[DFT (PBEsol)] hexagonal SrAu₅ [P6/mmm]: mass density = 14.37 g cm⁻³, mean nearest-neighbor separation = 2.869 Å, lattice parameter a = 5.587 Å, unit-cell edge length c = 4.585 Å, ⟨d⟩ from the Sr site to its 18 NNs = 3.484 Å; vs observed: a = 5.627, c = 4.616 Å (diffraction)
[r2SCAN meta-GGA] NiAs-type NiTe: mass density = 8.475 g cm⁻³, mean nearest-neighbor separation = 2.652 Å, lattice parameter a = 3.990 Å, unit-cell edge length c = 5.295 Å, ⟨d⟩ from the Te site to its 6 NNs = 2.657 Å; vs observed: density = 8.5 g/cm³ (NiAs type, X-ray density, X-ray powder diffraction), a = 3.965, c = 5.365 Å (hexagonal)
[DFT (PBE)] orthorhombic NbZr₃N₄ [Cmmm]: mass density = 7.449 g cm⁻³, mean nearest-neighbor separation = 2.271 Å, lattice parameter a = 6.430 Å, unit cell dimension b = 9.093 Å, unit-cell edge length c = 3.223 Å, ⟨d⟩ from the Nb site to its 6 NNs = 2.269 Å
[DFT (PBEsol)] monoclinic Hg₃S₂Se [Cc]: mass density = 7.791 g cm⁻³, mean nearest-neighbor separation = 2.560 Å, lattice parameter a = 7.298 Å, unit cell dimension b = 12.65 Å, unit-cell edge length c = 7.295 Å, conventional-cell β = 109.4 °
[r2SCAN meta-GGA] tetragonal ScNbO₄ [P-4m2]: mass density = 5.290 g cm⁻³, mean nearest-neighbor separation = 2.006 Å, lattice parameter a = 3.492 Å, unit-cell edge length c = 5.197 Å, ⟨d⟩ from the Sc site to its 4 NNs = 2.044 Å
[DFT (PBE)] 2H-SiC [P63mc], started as wurtzite: mass density = 3.155 g cm⁻³, mean nearest-neighbor separation = 1.896 Å, lattice parameter a = 3.097 Å, unit-cell edge length c = 5.083 Å, d_min(Si–any atom) = 1.896 Å; vs observed: density = 3.2 g/cm³ (2H wurtzite, single crystal, X-ray density, X-ray diffraction), a = 3.079, c = 5.053 Å (2H wurtzite, single crystal, X-ray diffraction)
[DFT (PBEsol)] trigonal Cs₂NaI₃ [P-3m1]: mass density = 3.931 g cm⁻³, mean nearest-neighbor separation = 3.553 Å, lattice parameter a = 5.043 Å, unit-cell edge length c = 12.84 Å, I-site bond distance averaged over the first neighbor shell = 3.553 Å
[DFT (PBE)] orthorhombic Na₄Hg₂SbAs [Amm2]: mass density = 5.365 g cm⁻³, mean nearest-neighbor separation = 3.051 Å, lattice parameter a = 5.777 Å, unit cell dimension b = 9.037 Å, unit-cell edge length c = 8.180 Å, ⟨d⟩ from the Hg site to its 4 NNs = 2.928 Å
[DFT-LDA] vacancy-ordered double perovskite K2PtBr6 [Fm-3m], +3% biaxial strain in the (001) plane: mass density = 4.931 g cm⁻³, mean nearest-neighbor separation = 2.691 Å, min. Br–1NN distance = 2.453 Å, maximum first-shell bond length around bromine = 2.458 Å, relative change in the (001) interplanar spacing = -4.114 %; vs observed: unstrained K2PtBr6 (Fm-3m): density = 4.66 g/cm³ (297 K)
[DFT-LDA] orthorhombic CoNiGe₂ [Pmc2₁]: mass density = 8.697 g cm⁻³, mean nearest-neighbor separation = 2.290 Å, lattice parameter a = 3.338 Å, unit cell dimension b = 5.794 Å, unit-cell edge length c = 5.190 Å, ⟨d⟩ from the Co site to its 10 NNs = 2.501 Å
[DFT (PBE)] monoclinic Ca₃Sc₂N₄ [C2/c]: mass density = 3.089 g cm⁻³, mean nearest-neighbor separation = 2.245 Å, lattice parameter a = 10.92 Å, unit cell dimension b = 8.501 Å, unit-cell edge length c = 6.167 Å, conventional-cell β = 90.53 °
[DFT-LDA] rhombohedral Ga₄AlP₂Sb₃ [R3m]: mass density = 4.944 g cm⁻³, mean nearest-neighbor separation = 2.458 Å, lattice parameter a = 4.111 Å, unit-cell edge length c = 50.47 Å, ⟨d⟩ from the Sb site to its 4 NNs = 2.581 Å
[r2SCAN meta-GGA] hexagonal Ti₃Al₃C₅ [P6₃/mmc]: mass density = 4.035 g cm⁻³, mean nearest-neighbor separation = 2.052 Å, lattice parameter a = 3.212 Å, unit-cell edge length c = 26.21 Å, ⟨d⟩ from the Ti site to its 6 NNs = 2.249 Å
[DFT (PBEsol)] CsCl-type ScAl, -1% biaxial strain in the (001) plane: mass density = 3.208 g cm⁻³, mean nearest-neighbor separation = 2.892 Å, min. Sc–1NN distance = 2.892 Å, maximum first-shell bond length around scandium = 2.892 Å, relative change in the (001) interplanar spacing = 1.570 %
[DFT (PBEsol)] rhombohedral CaZnAsBr [R3m]: mass density = 3.265 g cm⁻³, mean nearest-neighbor separation = 2.563 Å, lattice parameter a = 4.766 Å, unit-cell edge length c = 20.19 Å, ⟨d⟩ from the Ca site to its 3 NNs = 2.791 Å
[DFT (PBEsol)] stannite-type Cu₂ZnSnSe₄: mass density = 5.730 g cm⁻³, mean nearest-neighbor separation = 2.420 Å, lattice parameter a = 5.666 Å, unit-cell edge length c = 11.32 Å, ⟨d⟩ from the Zn site to its 4 NNs = 2.461 Å; vs observed: density = 5.67 g/cm³ (stannite, 298 K), a = 5.688, c = 11.338 Å (diffraction)
[DFT (PBEsol)] hexagonal Zr₃Ti₂Ge₃ [P6₃/mcm]: mass density = 6.913 g cm⁻³, mean nearest-neighbor separation = 2.706 Å, lattice parameter a = 7.815 Å, unit-cell edge length c = 5.334 Å, ⟨d⟩ from the Zr site to its 15 NNs = 3.139 Å
[DFT (PBEsol)] cubic Mg₂CeLa [Fm-3m], +0.5% biaxial strain in the (001) plane: mass density = 4.755 g cm⁻³, mean nearest-neighbor separation = 3.337 Å, min. Mg–1NN distance = 3.337 Å, maximum first-shell bond length around magnesium = 3.337 Å, relative change in the (001) interplanar spacing = -0.650 %
[DFT (PBEsol)] orthorhombic MnPdF₄ [Cmmm], spins alternating (110) planes: mass density = 4.992 g cm⁻³, mean nearest-neighbor separation = 1.957 Å
[DFT (PBE)] PbSnSe2 [R-3m]: mass density = 6.979 g cm⁻³, mean nearest-neighbor separation = 3.049 Å, lattice parameter a = 4.333 Å, unit-cell edge length c = 21.24 Å, ⟨d⟩ from the Se site to its 6 NNs = 3.065 Å
[DFT (PBE)] orthorhombic Na₂La₂Sb₂O [Imm2]: mass density = 5.039 g cm⁻³, mean nearest-neighbor separation = 2.722 Å, lattice parameter a = 4.698 Å, unit cell dimension b = 4.773 Å, unit-cell edge length c = 17.15 Å, Na-site bond distance averaged over the first neighbor shell = 3.392 Å
[DFT (PBEsol)] CsCl-type CoHf (remark: not the ground state): mass density = 13.10 g cm⁻³, mean nearest-neighbor separation = 2.694 Å, lattice parameter a = 3.111 Å, ⟨d⟩ from the Hf site to its 8 NNs = 2.694 Å; vs observed: a = 3.165 Å (primitive cubic, powder, mechanically alloyed)
[DFT (PBEsol)] Ta5C6 [P63/mcm]: mass density = 12.62 g cm⁻³, mean nearest-neighbor separation = 2.190 Å, lattice parameter a = 5.440 Å, unit-cell edge length c = 10.03 Å, ⟨d⟩ from the C site to its 5 NNs = 2.197 Å
[PBE+D3(BJ)] monoclinic GaNbP₂I₂ [P2/m]: mass density = 5.522 g cm⁻³, mean nearest-neighbor separation = 2.563 Å, lattice parameter a = 6.103 Å, unit cell dimension b = 3.663 Å, unit-cell edge length c = 6.603 Å, conventional-cell β = 103.0 °
[DFT (PBEsol)] B1 ZnO, +0.8% biaxial strain in the (001) plane: mass density = 6.877 g cm⁻³, mean nearest-neighbor separation = 2.117 Å, min. O–1NN distance = 2.117 Å, maximum first-shell bond length around oxygen = 2.154 Å, relative change in the (001) interplanar spacing = -0.925 %; vs observed: unstrained ZnO (rock salt, Fm-3m): density = 6.91 g/cm³
[DFT (PBEsol)] wurtzite GaSb [P6₃mc]: mass density = 5.572 g cm⁻³, mean nearest-neighbor separation = 2.643 Å, lattice parameter a = 4.307 Å, unit-cell edge length c = 7.103 Å, ⟨d⟩ from the Sb site to its 4 NNs = 2.646 Å; vs observed: GaSb (zincblende, F-43m): density = 5.614 g/cm³
[r2SCAN meta-GGA] orthorhombic ZrSnSe₄ [Imma]: mass density = 5.356 g cm⁻³, mean nearest-neighbor separation = 2.699 Å, lattice parameter a = 7.644 Å, unit cell dimension b = 7.707 Å, unit-cell edge length c = 11.07 Å, ⟨d⟩ from the Zr site to its 6 NNs = 2.712 Å
[DFT (PBE)] cubic ScSi₃ [Pm-3m]: mass density = 3.440 g cm⁻³, mean nearest-neighbor separation = 2.804 Å, lattice parameter a = 3.966 Å, ⟨d⟩ from the Si site to its 12 NNs = 2.804 Å
[r2SCAN meta-GGA] tetragonal CsZn₄As₃ [P4/mmm]: mass density = 5.525 g cm⁻³, mean nearest-neighbor separation = 2.670 Å, lattice parameter a = 4.172 Å, unit-cell edge length c = 10.69 Å, ⟨d⟩ from the Cs site to its 20 NNs = 4.045 Å; vs observed: a = 4.179, c = 10.571 Å (200 K, diffraction)
[rVV10] orthorhombic InB₂N₃ [Amm2]: mass density = 4.184 g cm⁻³, mean nearest-neighbor separation = 1.540 Å, lattice parameter a = 6.633 Å, unit cell dimension b = 2.737 Å, unit-cell edge length c = 15.61 Å, ⟨d⟩ from the In site to its 3 NNs = 2.035 Å
[DFT (PBEsol)] cubic Sc₃AlN [Pm-3m]: mass density = 3.486 g cm⁻³, mean nearest-neighbor separation = 2.369 Å, lattice parameter a = 4.376 Å, ⟨d⟩ from the Al site to its 12 NNs = 3.094 Å; vs observed: a = 4.4 Å (cubic)
[rev-vdW-DF2] hexagonal WSSe [P-6m2]: mass density = 8.481 g cm⁻³, mean nearest-neighbor separation = 2.482 Å